Simulation summary

β-Co
functional: PBEsol
transverse speed of sound in a polycrystal: 3.557 km/s
elastic Debye temperature: 540.7 K
measured: Debye temperature = 410 K (cubic); Co (P63/mmc): transverse speed of sound = 3000 m/s

YScTaNbO8 in P2, No. 3, -3.6% uniaxial strain along [001]
functional: r2SCAN
calculated smallest direct gap: 4.332 eV

PbZnO2 in P4/nmm, +3% biaxial strain in the (001) plane, other dimensions held
functional: PBEsol
lowest optical phonon at the zone centre (negative if imaginary): 18.18 cm⁻¹

LaLuAl2O6 in P4/mmm, at 4.5 GPa
functional: rSCAN
hole mass (harmonic mean over directions): 1.345 m_e

Ge3S2Te in P-3m1
functional: PBE
formation energy: -0.1 eV/atom

hexagonal close-packed Li, +3.6% biaxial strain in the (11-20) plane, other dimensions held
functional: SevenNet-l3i5 (machine-learned potential)
remark: without LO-TO splitting
highest zone-center phonon frequency: 228 cm-1

ordered MoS0.25Se1.75 in P3m1, No. 156, -0.8% biaxial strain in the (0001) plane
functional: PBE+D3(BJ)
strain normal to the (0001) plane: 0.325 %

PdTe2 in P-3m1, at 2 GPa
functional: PBEsol
remark: without LO-TO splitting
highest zone-center phonon frequency: 183 cm-1

Pt2NiCuAl12 in P3m1, No. 156, at 20 GPa
functional: rSCAN
density of states within about 0.4 eV of the Fermi level: 0.251 states/eV per atom

Cd3F2Br2Cl2 in Fmmm, No. 69, +1% uniaxial strain along [001]
functional: HSE06@PBE
calculated band gap: 3.3 eV

gamma-TiCu in P4/nmm
functional: r2SCAN
lattice constant a: 3.105 Å
lattice constant c: 5.871 Å
density: 6.538 g/cm³
mean distance to the nearest neighbour: 2.583 Å
shortest distance from Ti to its first shell of neighbours: 2.627 Å
longest distance from Ti to its first shell of neighbours: 3.153 Å
measured: a = 3.11, c = 5.89 Å (γ, B11); TiCu (amorphous): density = 6.25 g/cm³

cubic perovskite KNiF3, +3% biaxial strain in the (001) plane, other dimensions held
functional: vdW-DF-cx
net magnetic moment: 0.0 μB/atom

In3AlN2Sb2 in Cmm2, No. 35
functional: PBE
density of states within about 0.2 eV of the Fermi level: 0.278 states/eV per atom

Se in P3121, -1.2% biaxial strain in the (0001) plane
functional: PBE+D3(BJ)
lowest optical phonon at the zone centre (negative if imaginary): 129.9 cm⁻¹

α′-Ag3In in Pm-3m, No. 221, +2% uniaxial strain along [001]
functional: PBE
remark: doubtful: the k-mesh, or the interpolation on it, may be too coarse; without LO-TO splitting
highest zone-center phonon frequency: 142 cm-1

ScGa2AlO6 in P4/mmm, No. 123, at 9 GPa
functional: MACE-MPA-0 (machine-learned potential)
volume: 11 Å³/atom

HfTi3Ge2Si6 in P2, No. 3, +0.75% biaxial strain in the (001) plane
functional: MACE-MPA-0 (machine-learned potential)
volume: 15 Å³/atom

Sc2Ni2SnTe in R3m, No. 160
functional: PBEsol
remark: doubtful: the gap is so narrow that the bands may be inverted
mean electron effective mass: 0.74 m_e

In5N2Sb3 in R3m, No. 160
functional: PET-OMat-S (machine-learned potential)
bulk modulus: 41 GPa

rhombohedral BaTiO3
functional: rigid-ion Morse (force field)
remark: doubtful; without LO-TO splitting
highest zone-center phonon frequency: 644 cm-1
measured: highest zone-centre phonon = 522 cm⁻¹ (single crystal, Raman scattering)

InGaO3 in R-3, No. 148, -0.8% uniaxial strain along [0001]
functional: PBEsol
volume: 11 Å³/atom
measured: unstrained InGaO3 (P63/mmc): volume = 11.42 Å³/atom (diffraction)

Li2PdAl in F-43m, No. 216
functional: PET-MAD-S 1.6 (machine-learned potential)
bulk modulus: 67 GPa

Co3O4 in Fd-3m, +1.5% uniaxial strain along [001], other dimensions held
functional: PET-MAD-S 1.6 (machine-learned potential)
energy relative to the unstrained cell: 1.727 meV/atom
uniaxial stress, positive in tension: 4.134 GPa

hexagonal La2O3 in P-3m1, No. 164, +2% uniaxial strain along [0001]
functional: PBE
calculated smallest direct gap: 3.970 eV
measured: La2O3 (C-form, Ia-3): optical gap = 5.6 eV (film, onset of strong absorption, UV absorption edge)